{"formula": "CaSm2FeS5", "sg": "I4/mcm", "xc": "r²SCAN", "remark": "4f moments left out; the magnetic order is undecided", "largest local moment [Bohr magnetons]": 3.21, "magnetisation μ_0M [T]": 0.24, "absolute value of the spin polarization at E_F [%]": 100, "energetic preference for ferromagnetism over the lowest-lying alternative ordering [meV per magnetic atom]": -2}
{"formula": "Ag4CdGe2S7", "sg": "Cc", "case": "spin-restricted", "xc": "r2SCAN+rVV10", "ρ [g/cm3]": 4.88, "cohesive energy per atom [eV atom⁻¹]": 3.47}
{"formula": "CdAlSbTe", "sg": "R3m", "xc": "r2SCAN+rVV10", "ρ [g/cm3]": 4.96, "signed distance to the hull of all other phases (positive above) [meV/atom]": 202, "cohesive energy per atom [eV atom⁻¹]": 2.76, "DOS at the Fermi level [per eV per atom]": 0.14}
{"formula": "Li2TeCl6", "sg": "P-31m", "case": "(11-23) surface", "xc": "r2SCAN+D4", "γ_surf [J m⁻²]": 0.17}
{"formula": "Co2Sn3S3", "sg": "R-3", "xc": "r²SCAN", "formation energy [eV atom⁻¹]": -0.40}
{"formula": "CdUO4", "sg": "Cmmm", "case": "(010) surface", "xc": "r²SCAN", "γ_surf [J m⁻²]": 0.41}
{"formula": "SmInO3", "sg": "Pnma", "xc": "HSE06", "remark": "4f levels left out", "calculated band gap [eV]": 4.25, "lab value": "band gap = 4.12 eV (orthorhombic perovskite, ceramic, diffuse reflectance spectroscopy)"}
{"formula": "Hf3Sn", "sg": "P63/mmc", "case": "(20-21) surface", "xc": "r2SCAN+rVV10", "γ_surf [J m⁻²]": 1.89}
{"formula": "CuPtS2", "sg": "C2/m", "xc": "HSE06", "calculated band gap [eV]": 0.48}
{"formula": "Mn2NiPtSb2", "sg": "R3m", "xc": "r²SCAN", "total magnetic moment per atom [μB per atom]": 1.38}
{"formula": "L21 ScAu2Al(331) surface", "xc": "r2SCAN+rVV10", "γ_surf [J m⁻²]": 1.41}
{"formula": "ZrCd", "sg": "P4/mmm", "xc": "r²SCAN", "average volume per atom [Å3/atom]": 21.6}
{"formula": "SrPb3S4", "sg": "P4/mmm", "xc": "r2SCAN+rVV10", "ρ [g/cm3]": 6.56, "signed distance to the hull of all other phases (positive above) [meV/atom]": 4, "cohesive energy per atom [eV atom⁻¹]": 4.07}
{"formula": "MgSi", "sg": "P21/m", "xc": "PBEsol", "formation energy [eV atom⁻¹]": -0.06}
{"formula": "Tb6HgSe4", "sg": "C2/m", "xc": "r2SCAN+rVV10", "remark": "4f levels left out", "calculated band gap [eV]": 0.00}
{"formula": "Mo3Cr13", "sg": "Amm2", "xc": "r²SCAN", "average volume per atom [Å3/atom]": 13.5}
{"formula": "Sc2GeSe", "sg": "R-3m", "xc": "r²SCAN", "formation energy [eV atom⁻¹]": -1.43}
{"formula": "Y3AgN", "sg": "Imma", "case": "neutral nitrogen vacancy, under nitrogen-rich conditions", "xc": "r²SCAN", "energy of formation [eV]": 4.14}
{"formula": "Ru2VIn", "sg": "Fm-3m", "xc": "r²SCAN", "G [GPa]": 101, "E [GPa]": 265}
{"formula": "6H-SiC(10-11) surface", "sg": "P63mc", "xc": "r²SCAN", "remark": "may be polar", "γ_surf [J m⁻²]": 3.50, "lab value": "SiC (hexagonal, P63mc): mean surface energy = 3 J/m²"}
{"formula": "Mn3Ga2Si3O12 garnet", "xc": "r2SCAN+U", "bulk modulus B_0 [GPa]": 172}
{"formula": "CaB2C6", "sg": "Fmm2", "xc": "the study of doping limits (r2SCAN, against HSE06's band edges)", "E_C − E_F at the n-type doping limit [eV]": -0.59, "E_pin(p-type) − E_VBM [eV]": 0.50}
{"formula": "BaTeO3", "sg": "P21/m", "xc": "r²SCAN", "ε_STH − ε_VBM [eV]": 1.56, "self-trapping energy of the hole polaron [eV]": 0.492}
{"formula": "Ti2Sn", "sg": "P63/mmc", "xc": "PBEsol", "total magnetic moment per atom [μB per atom]": 0.00}
{"formula": "Tl4Nb4O13", "sg": "Pmma", "case": "(011) surface", "xc": "r²SCAN", "γ_surf [J m⁻²]": 1.27}
{"formula": "BaMgBiF(101) surface", "sg": "P4/nmm", "xc": "r2SCAN+rVV10", "γ_surf [J m⁻²]": 0.66}
{"formula": "Ga8Sb7As", "sg": "F-43m", "xc": "r2SCAN+rVV10", "elongation of the equilibrium crystal habit": 1, "flatness of the crystal's equilibrium form": 1, "⟨γ⟩_Wulff [J m⁻²]": 0.712, "E_f of a 5 nm nanoparticle [eV atom⁻¹]": -0.067, "sphericity of the Wulff shape": 0.96}
{"formula": "AgCd2GaTe2S2", "sg": "Cm", "case": "start: HSE06", "xc": "G0W0@HSE06", "lowest direct QP gap from one-shot GW starting from HSE06 [eV]": 0.98, "difference between the lowest direct and fundamental band gaps (E_dir − E_g) from G₀W₀ on top of HSE06 [eV]": 0.00}
{"formula": "MnCo4Ge6", "sg": "P-3m1", "xc": "r2SCAN, from the Fermi surface", "average plasma frequency [eV]": 2.91}
{"formula": "MgZnTeS", "sg": "P3m1", "xc": "r2SCAN+rVV10", "G [GPa]": 21, "E [GPa]": 55}
{"formula": "Ba3Cr4(AsP3O12)(PO4)5", "sg": "P1", "xc": "r2SCAN+U", "remark": "the magnetic order is undecided", "largest local moment [Bohr magnetons]": 2.33, "magnetisation μ_0M [T]": 0.17, "energetic preference for ferromagnetism over the lowest-lying alternative ordering [meV per magnetic atom]": 0.0}
{"formula": "Pd5TlS(112) surface", "sg": "P4/mmm", "xc": "r²SCAN", "γ_surf [J m⁻²]": 0.96}